crystal  symmetry  case  theory  remark  result  experiment
Cu₆ScLaCa  P6/mmm  -  PET-OMat-S (machine-learned potential)  -  lowest optical phonon frequency at Γ (imaginary shown as negative) -32.70 1/cm  -
Rh₃IrTi₄As₄  P-43m  -  PET-OMAD-S+D3(BJ) (machine-learned potential)  -  VRH shear modulus G 53.72 GPa; Young's modulus (Voigt–Reuss–Hill average) 146.0 GPa; elastic tensor component C11 220.8 GPa; elastic tensor component C12 148.3 GPa; elastic tensor component C44 69.97 GPa; polycrystalline Poisson's ratio ν (Hill average) 0.359  -
Ga₅NiMn₄  P4/mmm  on the lattice of Mn4NiAl5  DFT-r2SCAN  -  electronic density of states near the Fermi level (within about 0.2 eV) 0.498 states/eV per atom; spin polarization ratio near the Fermi energy 1.55 %; largest single-site spin moment (m_max) 3.057 μB  -
GaCuMn₄C₂  P-6m2  -  DFT-r2SCAN  -  density ρ 7.019 g/cm3; average nearest-neighbor distance 2.144 angstrom; lattice parameter a 2.862 angstrom; unit-cell edge length c 12.58 angstrom; ⟨dNN⟩ (Cu site, 12-fold coordination) 2.743 angstrom  -
Bi₂ZnBa₂  Ibam  +1.2% uniaxial strain along [010]  DFT-r2SCAN  -  volume 38.3 Å³/atom  unstrained Bi2ZnBa2 (Ibam): volume 36.96 Å³/atom (200 K, diffraction)
Al₃CuCo  I4mm  on the lattice of RuCuAl3  DFT-r2SCAN  -  electronic density of states near the Fermi level (within about 0.2 eV) 0.192 states/eV per atom; spin polarization ratio near the Fermi energy -3.62 %; largest single-site spin moment (m_max) 1.081 μB  -
Ge₃Cl₄Br₂  P-3m1  -  DFT (LDA)  -  electron effective mass 0.50 m_0  -
Au₅Ag₃Zr₄  I4mm  -  EAM (force field)  doubtful: it relaxed to a cell whose proportions differ from the given one's by over 8%  volume 19.6 Å³/atom  -
Nb₃TiSi₂Sn₂  P-3m1  P-3m1 order with 20% unlike pairs  DFT-HSE06  -  calculated energy gap 0.00 eV  -
Cr₄BC  I422  -0.8% biaxial strain in the (001) plane  MACE-MPA-0 (machine-learned potential)  -  volume 8.9 Å³/atom  -
AuCl₃ (auric chloride)  P2₁/c  -1.5% uniaxial strain along [100], other dimensions held  HSE06+D3  -  calculated energy gap 2.56 eV  -
Hf₂CAs  P6₃/mmc  -  HISS  -  electronic density of states near the Fermi level (within about 0.2 eV) 0.336 states/eV per atom  -
Au₂Rb₂SeS₅  C2  -  BLYP  -  heat of formation -0.58 eV atom⁻¹  -
CrW₃Zr₂  R-3m  -  DFT-PBEsol  -  heat of formation -0.10 eV atom⁻¹  -
PbHg3TeSe3  Cm  -  PET-OMat-S+D3(BJ) (machine-learned potential)  -  heat of formation -0.18 eV atom⁻¹  -
AuTa  P4/mmm  -  DFT (LDA)  -  electronic density of states near the Fermi level (within about 0.2 eV) 0.715 states/eV per atom; average band velocity magnitude at EF 6.067 10⁵ m/s  -